Mo₂Ta₃W (space group Amm2, No. 38)
functional: DFT (r2SCAN)
average volume per atom: 16.8 Å³/atom

AgBa₆BiN₂ (space group P6̄m2, No. 187)
functional: PET-OMAD-S (machine-learned potential)
average volume per atom: 33.6 Å³/atom

MoTe2 (space group P21/m)
functional: PBE+D3(BJ)
average volume per atom: 24.3 Å³/atom
measured: MoTe2 (P63/mmc): volume 24.96 Å³/atom (diffraction)

Ga₂SeTe (space group P6̄m2, No. 187)
functional: PBE+D3(BJ)
average volume per atom: 27.2 Å³/atom

NbNiO₄ (space group P2/c, No. 13)
functional: MACE-MPA-0 (machine-learned potential)
average volume per atom: 11.1 Å³/atom

arsenic triselenide (space group C2/m, No. 12)
functional: PBE+D3(BJ)
average volume per atom: 22.8 Å³/atom
measured: volume 23.13 Å³/atom (diffraction)

Cd4Se2STe (space group Pm)
functional: DFT (LDA)
average volume per atom: 28.1 Å³/atom

zinc metagermanate (space group C2/m, No. 12)
functional: rigid-ion Morse (force field)
average volume per atom: 10.6 Å³/atom

CdHgTe₂ (space group P4̄m2, No. 115)
functional: BLYP
average volume per atom: 39.5 Å³/atom

AgAl (space group P2/m, No. 10)
functional: PET-MAD-S 1.6 (machine-learned potential)
average volume per atom: 16.5 Å³/atom
measured: AgAl (R-3m): volume 17.18 Å³/atom (diffraction)

Hf₄N₃ (space group I4/mmm, No. 139)
functional: DFT (PBE)
average volume per atom: 13.4 Å³/atom

wurtzite indium nitride (space group P6₃mc, No. 186)
functional: PET-MAD-S 1.6 (machine-learned potential)
average volume per atom: 15.5 Å³/atom
measured: volume 15.39 Å³/atom (diffraction)

lithium niobate (space group P4mm, No. 99)
functional: DFT (PBE)
average volume per atom: 13.1 Å³/atom
measured: LiNbO3 (R3c): volume 10.62 Å³/atom (diffraction)

GeSnSi2O8 (space group P2/m)
functional: DFT (r2SCAN)
average volume per atom: 9.2 Å³/atom

Hf6ZrInN8 (space group Fm-3m)
functional: DFT (PBEsol)
average volume per atom: 11.5 Å³/atom

Al₂O₄Zn spinel
functional: rigid-ion Morse (force field)
average volume per atom: 9.3 Å³/atom
measured: volume 9.44 Å³/atom (diffraction)